DFT results

Measurements on unstrained CuAl (C2/m) find a volume of 14.03 Å³/atom (diffraction). We ran EAM (force field) on eta2-CuAl (biaxial ε_∥ = +1.2%, (001) plane) and found that its V/N is 14 Å³/atom.

We ran PBE0@PBE on a 2D form of ordered Hf0.5Zr0.5S2 (in-plane uniaxial ε = +3%, ⊥ shortest lattice translation, other dimensions kept constant) and found that its electron affinity χ is 4.4 eV.

When AgCoMnGe (space group F-43m, no. 216) is calculated with DFT-PBEsol, the lattice parameter a is 5.998 Å, the D_calc is 9.059 g/cm³ and the avg. NN distance r_NN is 2.597 Å.

When PtPd4Fe3 (space group I4/mmm, no. 139) (lattice parameters set to Fe3Co4Pt values) is calculated with DFT (LDA), the magnetic moment per atom is 1.0 μ_B/atom.

We ran DFT-PBEsol on Zn3CdSnSiO8 (space group R3m) and found that its lowest zone-center optical phonon frequency (negative if imaginary) is 51.41 cm^-1.

When Cu2AgCo (space group R3m, no. 160) is calculated with SevenNet-l3i5 (machine-learned potential), the V/N is 13 Å³/atom.

When Cu2Mg3O4Cl2 (space group I4/mmm, no. 139) (external pressure of 12 GPa) is calculated with DFT-r2SCAN, the DOS near E_F (about ±0.4 eV) is 0.138 states/eV per atom.

When AlGa4InN6 (space group P3m1, no. 156) is calculated with PBE0@PBE, the calculated direct gap E_g,dir is 2.487 eV.

We ran DFT-PBEsol on ordered Ca0.5Ba0.5S (space group R-3m, no. 166) and found that its D_calc is 3.729 g/cm³, its avg. NN distance r_NN is 2.944 Å, its lattice parameter a is 4.226 Å, its c-axis lattice parameter is 20.86 Å and its Ba-site bond length averaged over the 6 nearest neighbours is 3.112 Å.

We ran DFT-PBE on a 2D form of ordered Zn0.5Hg0.5Br2 (biaxial in-plane strain ε = +2.4%) and found that its electron affinity χ is 5.0 eV.

We ran HSE06@PBE on ordered CdS0.5Se0.5 (space group I212121, no. 24) ((001) in-plane biaxial strain of +2%, no out-of-plane cell relaxation) and found that its calculated direct gap E_g,dir is 1.437 eV.

We ran vdW-DF-cx on Al3Sc3YN7 (space group R3m, no. 160) (biaxial ε_∥ = +2.4%, (0001) plane) and found that its calculated direct gap E_g,dir is 1.509 eV.

We ran DFT-PBE on beta-Sn3N4 (+3% strain applied along the [0001] axis) and found that its strain energy is 9.254 meV atom⁻¹ and its longitudinal stress in uniaxial tension (+) or compression (−) is 5.758 GPa.

We ran PBE+U on Fe2CsO3 (space group C2/m, no. 12) and found that its magnetic moment per atom is 0.2 μ_B/atom.

When ordered W0.5Mo0.5N (space group P3m1, no. 156) is calculated with PET-OMat-S (machine-learned potential), the ΔH_f is -0.4 eV atom⁻¹.

We ran DFT-PBEsol on anatase TiO2 ((100) in-plane biaxial strain of -3%, no out-of-plane cell relaxation) and found that its avg. NN distance r_NN is 1.886 Å, its minimum first-shell distance around Ti is 1.872 Å and its longest Ti–X distance (X = first-shell neighbor) is 1.984 Å.

When Pb2LiO6I (space group Fm-3m, no. 225) (biaxial ε_∥ = -3%, (111) plane) is calculated with HSE06@PBE, the calculated bandgap energy is 4.0 eV.

When Bi3Te2S (space group P-3m1, no. 164) (biaxial ε_∥ = -2.4%, (0001) plane) is calculated with PBE+D3(BJ) (remark: without LO-TO splitting), the highest-frequency Γ mode without LO–TO splitting is 221 cm^-1.

We ran DFT (LDA) on VSn3S8 (space group P2/m) (+1.5% uniaxial strain along [100]) and found that its magnetic moment per atom is 0.1 μ_B/atom.

In experiments on CrLuO3 (orthorhombic perovskite, Pnma), the ordered moment is 2.5 μB (for Cr, neutron diffraction). We ran PBE+U on CrLuO3 (space group R-3c, no. 167) and found that its largest atomic spin magnetic moment is 2.584 μ_B.

When GaBP2 (space group R3m, no. 160) (lattice parameters set to AlBP2 values) is calculated with PET-OMat-S (machine-learned potential), the G_Hill is 70.83 GPa, the Young's modulus (Voigt–Reuss–Hill average) is 172.0 GPa, the elastic stiffness c11 is 186.4 GPa, the elastic stiffness c12 is 43.99 GPa, the elastic stiffness c13 is 49.97 GPa and the elastic stiffness c33 is 250.0 GPa.

When Al4SeS3 (space group P3m1) (on the lattice of Ga4SeS3) is calculated with revPBE+D3(BJ), the directionally averaged hole effective mass (harmonic mean) is 0.483 mₑ.

When Ge2COS (space group Cc, no. 9) (biaxial ε_∥ = -0.75%, (001) plane) is calculated with DFT-PBE, the V/N is 18 Å³/atom.

Experiment gives unstrained GaAs (zincblende, F-43m) a bulk modulus of 75.3 GPa. When rock-salt GaAs (space group Fm-3m) (on the lattice of AlAs) is calculated with DFT-PBEsol, the bulk modulus K is 101 GPa.

We ran optB88-vdW on LuAl3O6 (space group R3) and found that its effective mass of electrons is 0.39 mₑ.

We ran optB86b-vdW on B2 RuNb (space group Pm-3m, no. 221) and found that its DOS near E_F (about ±0.2 eV) is 1.612 states/eV per atom and its mean Fermi velocity ⟨v_F⟩ is 3.287 10⁵ m/s.

As measured, Mg0.25Zn0.75O (alloy, wurtzite, P63mc) has a band gap of 3.8 eV (film, 300 K, optical absorption). When ordered Mg0.25Zn0.75O (space group Pmm2, no. 25) is calculated with DFT-HSE06, the calculated direct gap E_g,dir is 2.833 eV.

When ordered MgSn0.5Ge0.5N2 (space group Pc, no. 7) ((001) in-plane biaxial strain of +2%, no out-of-plane cell relaxation) is calculated with HSE06@PBE, the calculated direct gap E_g,dir is 2.777 eV.

As measured, Ti8C5 (R-3m) has a = 6.115, c = 14.9 Å (trigonal ordered). We ran DFT-PBE on Ti8C5 (space group R-3m, no. 166) and found that its lattice parameter a is 6.134 Å, its c-axis lattice parameter is 14.88 Å, its D_calc is 4.553 g/cm³, its avg. NN distance r_NN is 2.116 Å, its minimum first-shell distance around Ti is 2.105 Å and its longest Ti–X distance (X = first-shell neighbor) is 2.166 Å.

When PdCo2 (space group P-3m1, no. 164) (biaxial ε_∥ = -0.75%, (0001) plane) is calculated with MEAM (force field), the strain energy is 1.569 meV atom⁻¹ and the mean biaxial stress (tension positive) is -2.742 GPa.

When Ti3VS5Se3 (space group P3m1) is calculated with optB86b-vdW, the magnetic moment per atom is 0.1 μ_B/atom.

We ran PBE0@PBE on a sheet of BiInSe2Te and found that its calculated direct gap E_g,dir is 2.406 eV.